Formula  Symmetry  System  Theory  Remark  Calculated bandgap energy [eV]  expt.
CoNi5  Cmmm  (010) surface, 10.4 Å film  DFT-PBEsol  -  0.0  -
(10-10)-oriented Na3Ba3PBi2 surface  P-62m  d_slab = 7.2 Å  hybrid DFT (HSE06)  -  0.4  -
(110)-oriented FeMnS3 surface  P2_1/m  d_slab = 11.2 Å  hybrid DFT (HSE06)  -  0.0  -
VEuO4  -  (001)-cut slab, t ≈ 11 Å, outermost O atoms replaced with Se  DFT (r2SCAN)  doubtful: the cell isn't fully relaxed  0.0  -
InBa2O3F  P4/nmm  -  sX-LDA  -  3.3  band gap = 4.28 eV (powder, diffuse reflectance)
PbBa4At4  C2/m  -  DFT-PBEsol  -  0.2  -
ZnCu2GeS4  Fmm2  -  LAK  -  1.1  ZnCu2GeS4 (wurtz-stannite, Pmn21): band gap = 2.25 eV (direct)
NiBa2F6  -  (0001)-cut slab, roughly 9 angstroms thick, using the ordered phase's crystallographic axes, outermost barium atoms replaced by calcium  HISS  -  7.6  -
(0001)-oriented Au4Y2Mg3 surface  P-3m1  d_slab = 9.5 Å  r2SCAN+SOC  -  0.0  -
(010)-oriented AlNiPt2Co2 surface  C2/m  d_slab = 3.7 Å  hybrid DFT (HSE06)  -  0.0  -
Gd2S3-type Sc2O3  Pnma  (100) surface, 5.6 Å film  HISS  -  6.0  bulk Sc2O3 (Ia-3): band gap = 5.7 eV
RuCoCaP2  F222  -  SOGGA11  -  0.0  -